Simulation summary

Cu4 Se3 Te1 Ti1 (space group No. 160), temperature: 300, bands: hse06, carriers: electrons, doping: 19
functional: r²SCAN's bands fitted to HSE06's (with spin-orbit coupling)
band-gap energy of the bands employed, from HSE06 with spin-orbit coupling (SOC): 1.80 eV

Hf1 Mo1 V1 (space group No. 74), (010) face
functional: r²SCAN
E_surf: 2.69 J/m²

As1 Li2 Rh3 (space group No. 129)
functional: r²SCAN
cell volume per atom: 12.4 Å³/atom

full-Heusler Co2MnAl
functional: r²SCAN
G: 118 GPa
tensile modulus: 296 GPa

β-PdBi2
functional: optB86b-vdW
total magnetic moment per atom: 0.00 μB/atom

Mg2TeI2 (space group R3m)
functional: HSE06+D3
calculated band-gap energy: 2.43 eV

wolframite-type GaTaO4 (space group No. 13)
functional: HSE06
calculated Eg^dir: 5.41 eV
density ρ: 8.22 g/cm^3
E_hull (compound itself excluded from the hull): 9 meV per atom

Ge1 Pb1 Te2 (space group No. 6)
functional: HSE06 with spin-orbit coupling
Eg^dir − Eg (HSE06+SOC): 0.30 eV
valley splitting energy at the top of the valence band with the HSE06 hybrid functional: 0.000 meV
Rashba-like share of the spin pattern at the bottom of the conduction band (HSE06 hybrid functional): 41 %

O6 Ta2 Zn1 (space group No. 147)
functional: HSE06
cell volume per atom: 11.7 Å³/atom
experiment: O6 Ta2 Zn1 (Pbcn): volume 11.32 Å³/atom (diffraction)

Hf2 K2 N3 O2 Y1 (space group No. 166), temperature: 300
functional: Boltzmann equation in the hybrid HSE06
HSE06-BTE ⟨κl⟩ at 300 K: 9.96 W/mK
κL along the lowest-κL direction (HSE06, 300 K): 2.48 W/mK
lattice thermal conductivity anisotropy κ_max/κ_min at 300 K (HSE06): 5.5
average frequency-normalised phonon broadening at 300 K at the HSE06 level: 1.4 %
HSE06 BTE fraction of phonon thermal conductivity arising from intermode tunneling at 300 K: 2.44 %

Ga2 H3 Nb1 Sb1 Ti8 (space group No. 123)
functional: GGA-PBEsol
bulk modulus: 141 GPa

ordered TaSb0.5As0.5 (space group No. 187)
functional: HSE06, intrinsic part, bands filled at 300 K
spin-Hall conductivity (SHC) at the HSE06 level: -349 ħ/e S/cm
HSE06 intrinsic SHC for a spin current polarized along its flow direction: 35 ħ/e S/cm

Hg1 Se4 Si1 Zn1 (space group No. 82), (121) face
functional: r²SCAN+rVV10
E_surf: 0.48 J/m²

P2 Zn1 (space group No. 92)
functional: r²SCANh
enthalpy of formation: -0.34 eV/atom
experiment: formation enthalpy -101.7 kJ/mol (tetragonal, 298 K)

Ga1 Sn7 (space group No. 215), (210) face
functional: r²SCAN
E_surf: 0.68 J/m²

LiAlTe2 (space group I-42d)
functional: r²SCAN+rVV10
cell volume per atom: 29.6 Å³/atom